Computed values

Within RPBE, the hafnium niobium carbide HfNbC$_2$ (space group P4/mmm) (m/n superlattice, m = 1, n = 1) (remark: doubtful) is found to have a D(E) averaged from about 0.4 eV below to about 0.4 eV above E$_F$ of 0.300 states/eV per atom.

Within DFT (PBEsol), cubic TiC is found to have a D(E) averaged from about 0.4 eV below to about 0.4 eV above E$_F$ of 0.161 states/eV per atom, a G$_H$ of 186.4 GPa, a VRH Young's modulus of 453.5 GPa, an elastic stiffness c11 of 549.5 GPa, an elastic stiffness c12 of 124.9 GPa and an elastic stiffness c44 of 170.9 GPa. In experiments on TiC (Fm-3m), the shear modulus is 186 GPa (single crystal, 298 K, carbon-deficient, C/Ti 0.91), the Young's modulus is 470 GPa (fcc), the C11 is 513 GPa (halite, single crystal), the C12 is 113 GPa and the C44 is 178 GPa (halite, single crystal).

CsCl-type RuSi was studied in optB88-vdW, where its D(E) averaged from about 0.4 eV below to about 0.4 eV above E$_F$ equals 0.156 states/eV per atom.

Within DFT (PBE), Lu2ZrB6 (space group R-3m) is found to have a D(E) averaged from about 0.4 eV below to about 0.4 eV above E$_F$ of 0.250 states/eV per atom and a ΔE$_{mix}$ vs. P6/mmm LuB$_2$ and P6/mmm ZrB$_2$ of 1.058 meV/atom.

ordered Zr$_{0.5}$Ti$_{0.5}$N (space group P4/mmm) was studied in DFT (PBE), where its D(E) averaged from about 0.4 eV below to about 0.4 eV above E$_F$ equals 0.426 states/eV per atom and its ΔE$_{mix}$ vs. Fm$\bar{3}$m TiN and Fm$\bar{3}$m ZrN equals 65.18 meV/atom.

the Nb-V compound NbV (space group Pm$\bar{3}$m) was studied in AM05, where its D(E) averaged from about 0.4 eV below to about 0.4 eV above E$_F$ equals 1.543 states/eV per atom.

Within AM05, the V-W compound VW (space group Pm$\bar{3}$m) is found to have a D(E) averaged from about 0.4 eV below to about 0.4 eV above E$_F$ of 0.870 states/eV per atom.

Within revPBE, B2 RuAl is found to have a D(E) averaged from about 0.4 eV below to about 0.4 eV above E$_F$ of 0.770 states/eV per atom.

fluorite-type LuH2 (space group Fm-3m) was studied in r2SCAN meta-GGA (remark: doubtful), where its D(E) averaged from about 0.4 eV below to about 0.4 eV above E$_F$ equals 0.165 states/eV per atom.

Within DFT (PBE), AlB2-type NbB2 (space group P6/mmm) is found to have a D(E) averaged from about 0.4 eV below to about 0.4 eV above E$_F$ of 0.346 states/eV per atom.

the nickel silicide NiSi$_2$ (space group Fm$\bar{3}$m) was studied in DFT (PBE), where its D(E) averaged from about 0.4 eV below to about 0.4 eV above E$_F$ equals 0.270 states/eV per atom.

Within DFT-LDA, the Sc-Ni-Pd compound Sc$_2$NiPd (space group Fm$\bar{3}$m) is found to have a D(E) averaged from about 0.4 eV below to about 0.4 eV above E$_F$ of 0.697 states/eV per atom and a ΔE$_{mix}$ vs. Pm$\bar{3}$m ScNi and Pm$\bar{3}$m ScPd of 20.35 meV/atom.

the lanthanum yttrium ruthenium boride LaYRu$_6$B$_4$ (space group P6/mmm) was studied in vdW-DF-cx, where its D(E) averaged from about 0.4 eV below to about 0.4 eV above E$_F$ equals 0.725 states/eV per atom.

W (space group Im$\bar{3}$m) was studied in DFT (PBEsol), where its D(E) averaged from about 0.4 eV below to about 0.4 eV above E$_F$ equals 0.479 states/eV per atom, its G$_H$ equals 156.9 GPa, its VRH Young's modulus equals 405.6 GPa, its elastic stiffness c11 equals 547.6 GPa, its elastic stiffness c12 equals 215.7 GPa and its elastic stiffness c44 equals 151.1 GPa. In experiments on W (Im-3m), the shear modulus is 160.6 GPa (bcc), the Young's modulus is 400 GPa (bcc), the C11 is 522.4 GPa (bcc, 298 K), the C12 is 198 GPa (bcc) and the C44 is 160.8 GPa (295 K, ultrasonic interferometry).

Within DFT (PBE), Al (space group Fm$\bar{3}$m) is found to have a D(E) averaged from about 0.4 eV below to about 0.4 eV above E$_F$ of 0.423 states/eV per atom.

L12 Ag3Au (space group Pm-3m) was studied in DFT (PBEsol), where its D(E) averaged from about 0.4 eV below to about 0.4 eV above E$_F$ equals 0.269 states/eV per atom, its G$_H$ equals 35.68 GPa, its VRH Young's modulus equals 98.23 GPa, its frequency of the highest optical mode at Γ in the computed cell equals 172.8 cm^-1, its enthalpy of mixing ΔH$_{mix}$ with respect to pure Fm$\bar{3}$m gold and Fm$\bar{3}$m silver equals -45.74 meV/atom and its VRH Poisson's ratio equals 0.377.

D022 NbAl$_3$ (space group I4/mmm) was studied in r2SCAN meta-GGA, where its D(E) averaged from about 0.4 eV below to about 0.4 eV above E$_F$ equals 0.127 states/eV per atom.

Within DFT (PBE), L12 PtAu3 (space group Pm-3m) (remark: doubtful) is found to have a D(E) averaged from about 0.4 eV below to about 0.4 eV above E$_F$ of 0.442 states/eV per atom.

Within DFT (PBEsol), rutile RuO$_2$ is found to have a D(E) averaged from about 0.4 eV below to about 0.4 eV above E$_F$ of 0.688 states/eV per atom, a G$_H$ of 97.16 GPa, a VRH Young's modulus of 261.7 GPa, an elastic stiffness c11 of 313.6 GPa, an elastic stiffness c12 of 270.1 GPa and an elastic stiffness c13 of 216.8 GPa.

the hafnium niobium carbide HfNb$_3$C$_4$ (space group Pm$\bar{3}$m) was studied in DFT-LDA, where its D(E) averaged from about 0.4 eV below to about 0.4 eV above E$_F$ equals 0.327 states/eV per atom, its G$_H$ equals 222.4 GPa, its VRH Young's modulus equals 541.2 GPa, its frequency of the highest optical mode at Γ in the computed cell equals 661.9 cm^-1, its ΔE$_{mix}$ vs. Fm$\bar{3}$m HfC and Fm$\bar{3}$m NbC equals 2.544 meV/atom and its VRH Poisson's ratio equals 0.217.

alpha-Sn was studied in r2SCAN meta-GGA, where its D(E) averaged from about 0.4 eV below to about 0.4 eV above E$_F$ equals 0.048 states/eV per atom.

Within rev-vdW-DF2, TaV2B6 (space group R-3m) is found to have a D(E) averaged from about 0.4 eV below to about 0.4 eV above E$_F$ of 0.431 states/eV per atom.

Within rSCAN, L12 LaPd3 (space group Pm-3m) is found to have a D(E) averaged from about 0.4 eV below to about 0.4 eV above E$_F$ of 0.250 states/eV per atom.

the Zn-Cu compound ZnCu (space group R$\bar{3}$m) was studied in WC, where its D(E) averaged from about 0.4 eV below to about 0.4 eV above E$_F$ equals 0.240 states/eV per atom.